Calculations on ZrIr2Zn (Fm-3m) with PBEsol (remark: without LO-TO splitting) yield a highest optical phonon frequency at Γ of 218 cm-1.

With PBE+D3, we obtain for Ga3BP4 (P-43m) a theoretical energy gap of 1.17 eV.

Calculations on zinc-blende gallium arsenide (F-43m) (uniaxial strain ε = -1.2% along [110]) with GFN1-xTB (tight binding) yield a mean atomic volume of 23.9 Å³/atom. Experiment gives unstrained GaAs (F-43m) a volume of 22.59 Å³/atom (diffraction).

With PET-OMat-S (machine-learned potential), we obtain for Al2N (I4_1/amd) a mean atomic volume of 11.4 Å³/atom.

With PBE, we obtain for NbVSi (P3m1) a formation enthalpy of 0.04 eV atom⁻¹.

Calculations on PtCoO2 delafossite with WC yield a DOS within ~0.2 eV of EF of 0.190 states/eV per atom and a mean Fermi velocity ⟨vF⟩ of 5.905 10⁵ m/s.

With PBEsol, we obtain for VNbCN (R3m) (same cell size and shape as TiNbCN) an in-plane ρλ product of 7.898 10⁻¹⁶ Ω m² and a c-axis resistivity–mean free path product of 17.25 10⁻¹⁶ Ω m².

With GW (G0W0 from PBEsol), we obtain for lithium zirconium nitride (P-3m1) ((0001) biaxial strain, ε∥ = +1.6%, ε⊥ = 0) a theoretical energy gap of 2.74 eV.

Calculations on zinc-blende boron phosphide (F-43m) (+0.75% (110) biaxial strain) with PBE (remark: doubtful) yield an electron effective mass m* of 0.32 m0. Experimentally, unstrained BP (zincblende, F-43m) has an electron mass of 0.67 m_e (300 K).

With PBEsol, we obtain for BeCdSSe (P3m1) (-1.5% (0001) biaxial strain) an elastic constant C13 of 44.82 GPa, an elastic constant C33 of 170.4 GPa, an elastic constant C44 of 23.29 GPa, an E_strain of 3.065 meV per atom, an average in-plane stress (tensile positive) of -1.649 GPa and a ν_VRH of 0.324.

Calculations on niobium phosphide (P-6m2) with LDA yield a Debye temperature from elastic constants of 568.6 K.

With PBEsol, we obtain for delafossite CuRhO2 (R-3m) a Hill-averaged shear modulus GH of 46.19 GPa, a Hill-averaged Young's modulus of 128.1 GPa, an elastic constant C11 of 235.4 GPa, an elastic constant C12 of 114.7 GPa and an elastic constant C13 of 171.9 GPa.

Calculations on rock-salt strontium sulfide (Fm-3m) (under 8 GPa) with GW (G0W0 from PBE) yield a theoretical energy gap of 3.49 eV. As measured, SrS (Fm-3m) at ambient pressure has a band gap of 4.1 eV.

With PBEsol, we obtain for AlB2-type molybdenum diboride (under 5 GPa) a DOS within ~0.2 eV of EF of 0.475 states/eV per atom, a mean Fermi velocity ⟨vF⟩ of 6.644 10⁵ m/s, a Hill-averaged shear modulus GH of 177.1 GPa, a Hill-averaged Young's modulus of 452.9 GPa, an elastic constant C11 of 638.9 GPa and an elastic constant C12 of 154.5 GPa. In experiments on MoB2 (phase not stated) at ambient pressure, the Young's modulus is 569 GPa.

Calculations on silicon carbide (P3m1) (-0.75% (0001) biaxial strain) with PBEsol yield a mean atomic volume of 10.6 Å³/atom. In the lab, unstrained SiC (24-layer polytype, R3m) shows a volume of 10.37 Å³/atom (diffraction).

Calculations on La3YN (Pm-3m) with MACE-MPA-0 (machine-learned potential) yield a compression modulus of 48 GPa.

With PET-OMat-S (machine-learned potential), we obtain for AlInN2 (R-3m) an average κL at 300 K of 8.676 W/m·K, a κL perpendicular to c at 300 K of 8.770 W/m·K, a c-axis component of the lattice thermal conductivity tensor at 300 K of 8.489 W/m·K and a lattice thermal conductivity (κxx + κyy + κzz)/3 at 300 K with one isotope per element of 8.683 W/m·K.

With PBEsol, we obtain for hcp Re (P63/mmc) (+1.5% biaxial strain in the (10-10) plane) a minimum optical phonon frequency ω_min at the Γ point (imaginary modes negative) of 66.01 cm-1, an electron-phonon interaction constant lambda of 0.773 and an electron MFP at 300 K of 5.020 nm. As measured, unstrained Re (P63/mmc) has an electron–phonon coupling constant of 0.46 (by McMillan's formula).

Calculations on alpha2-trititanium aluminide with PET-OMAD-S (machine-learned potential) yield an elastic constant C11 of -571.4 GPa, an elastic constant C12 of 828.8 GPa, an elastic constant C13 of 71.55 GPa, an elastic constant C33 of 189.0 GPa and an elastic constant C44 of 10.10 GPa. In experiments on it, the C11 is 183.2 GPa (single crystal, rectangular parallelepiped resonance), the C12 is 87.8 GPa, the C13 is 62.6 GPa (single crystal, rectangular parallelepiped resonance), the C33 is 225.1 GPa (single crystal, rectangular parallelepiped resonance) and the C44 is 62.4 GPa.

With PET-MAD-S 1.6+D3(BJ) (machine-learned potential), we obtain for B3N2As (I-4m2) (uniaxial strain ε = -2% along [100]) an E_strain of 4.082 meV per atom and a uniaxial stress (+ tensile, − compressive) of -7.759 GPa.

With PBEsol, we obtain for Pt2Al3 (P-3m1) (+0.5% uniaxial strain along [0001]) a ρab (phonon-limited, 300 K) of 5.321 μΩ-cm, a phonon-limited resistivity along the c axis at 300 K of 9.510 μΩ-cm, an electron-phonon interaction constant lambda of 0.169 and an electron MFP at 300 K of 29.31 nm.

With PBEsol, we obtain for TaWCo6 (P-6m2) an elastic constant C33 of 558.5 GPa, an elastic constant C44 of 131.7 GPa, a ν_VRH of 0.284, a speed of sound (longitudinal, polycrystalline) of 6.128 km s⁻¹, a polycrystalline shear wave velocity of 3.368 km s⁻¹ and a Debye temperature from elastic constants of 497.7 K.

Calculations on TiWC (P3m1) with PBEsol (remark: doubtful) yield an intrinsic resistivity at 300 K of 66.7 μΩ-cm.

Calculations on LiPN2 (I-42d) with revPBE yield a theoretical minimum direct energy gap of 4.780 eV.

Calculations on 2H-tin disulfide (P-3m1) (uniaxial strain ε = -2.25% along [1-100]) with SevenNet-l3i5+D3(BJ) (machine-learned potential) yield a mean atomic volume of 22.4 Å³/atom.

Calculations on ordered Hf0.5Zr0.5TiN (Amm2) with r2SCAN yield a mean atomic volume of 14.0 Å³/atom.

Calculations on Ir3Pt (Pm-3m) with PBE yield a DOS within ~0.4 eV of EF of 1.210 states/eV per atom.

Calculations on InGaNAs (P3m1) with LDA (remark: doubtful) yield a mean Fermi velocity ⟨vF⟩ of 4.643 10⁵ m/s.

With vdW-DF2, we obtain for PtCu (P6_3/mmc) a mean atomic volume of 17.1 Å³/atom.

With r2SCAN, we obtain for perovskite potassium magnesium fluoride (under 3 GPa) (remark: doubtful) a direction-averaged hole mass mh (harmonic mean) of 2.463 m0.

Calculations on lithium (Im-3m) with r2SCAN yield a mean atomic volume of 21.0 Å³/atom. Experimentally, it has a volume of 21.63 Å³/atom (293 K, diffraction).

With PBEsol, we obtain for ordered AlSb0.5As0.5 (P-4m2) a Hill-averaged shear modulus GH of 33.14 GPa, a Hill-averaged Young's modulus of 84.32 GPa, a largest normal-mode wavenumber at the simulation cell's Brillouin-zone center of 365.7 cm-1, a mixing energy relative to AlAs and AlSb in the F-43m structure of 33.30 meV per atom, a ν_VRH of 0.272 and a speed of sound (longitudinal, polycrystalline) of 5.142 km s⁻¹.